r2SCAN predicts that MoSiSb (space group I4mm, tetragonal) has a bulk resistivity at room temperature of 22 uOhm cm.
PBEsol predicts that BaPt2Ni (space group R-3m) (on the lattice of BaIr2Ni) has a basal-plane resistivity due to electron-phonon scattering at 300 K of 12.71 uOhm cm, a phonon-limited resistivity along the c axis at 300 K of 184.5 uOhm cm, an e-ph coupling constant of 0.393 and an electron mean free path λ (300 K) of 6.553 nm.
PET-OMAD-S (machine-learned potential) predicts that CdZn6O7 (space group R3m, rhombohedral) has a Voigt–Reuss–Hill shear modulus of 34.06 GPa, a Hill-averaged Young's modulus of 94.26 GPa, an elastic stiffness constant C11 of 189.1 GPa, an elastic stiffness constant C12 of 108.1 GPa, an elastic stiffness constant C13 of 98.90 GPa and an elastic stiffness constant C33 of 225.9 GPa.
PET-OMAD-S (machine-learned potential) gives TaSiBi (space group P4/nmm, tetragonal) (remark: without LO-TO splitting) a top zone-centre optical mode of 344 cm⁻¹.
MACE-MPA-0 (machine-learned potential) predicts that AlGeO3 (space group P-31m, trigonal) has a bulk modulus K of 142 GPa.
LDA gives TaRhRu2 (space group I-4m2, tetragonal) (at the lattice parameters of TaRhCu2) a density of states within about 0.2 eV of the Fermi energy of 0.807 states/eV per atom and a Fermi-surface average of vF of 4.691 10⁵ m/s.
WC predicts that CaLi2As2 (space group P-3m1) has a density of states within about 0.2 eV of the Fermi energy of 0.591 states/eV per atom.
r2SCAN gives ordered Sc0.5Al0.5N (space group P3m1, trigonal) (under biaxial strain of +1% in the (11-20) plane) a unit cell dimension a of 3.341 Å, a cell parameter along the c axis of 5.235 Å, a density of 3.310 g/cm3, a mean nearest-neighbor separation of 1.944 Å, a shortest bond length from Al to its first coordination sphere of 1.882 Å and a longest Al–neighbour distance in the first coordination sphere of 1.998 Å.
SevenNet-0 (machine-learned potential) predicts that GaAl5SbAs5 (space group P3m1) (-3% biaxial strain in the (0001) plane) (remark: without LO-TO splitting) has a top zone-centre optical mode of 344 cm⁻¹.
Experimentally, unstrained SrO (rock salt, Fm-3m) has a density of 5.009 g/cm³ (298 K, X-ray density). r2SCAN predicts that rock salt strontium oxide (ε_[001] = +0.75%, uniaxial) has a density of 4.960 g/cm3, a mean nearest-neighbor separation of 2.581 Å, a shortest bond length from Sr to its first coordination sphere of 2.581 Å, a longest Sr–neighbour distance in the first coordination sphere of 2.604 Å and a mean lateral strain ε_lat of -0.153 %.
HSEsol predicts that KBiSeTe (space group R3m, rhombohedral) has an atomic volume of 33 A^3/atom.
PBEsol predicts that Ga2BP3 (space group Cmc21) (+0.75% uniaxial strain along [010]) has a theoretical band gap of 0.9 eV.
mTASK gives SrCaAgP (space group F-43m, cubic) an electron effective mass of 0.20 m_0.
r2SCAN gives In2AlN2Sb (space group P3m1, trigonal) a formation energy of -0.2 eV atom⁻¹.
Experiment gives Cu2CdSiS4 (Pmn21) a volume of 19.24 Å³/atom (diffraction). AM05 gives Cu2CdSiS4 (space group Pmn21) an atomic volume of 19 A^3/atom.
mTASK predicts that Ag2CoSn (space group P63/mmc, hexagonal) has a density of states within about 0.2 eV of the Fermi energy of 0.644 states/eV per atom and a spin polarization around the Fermi energy of -58.37 %.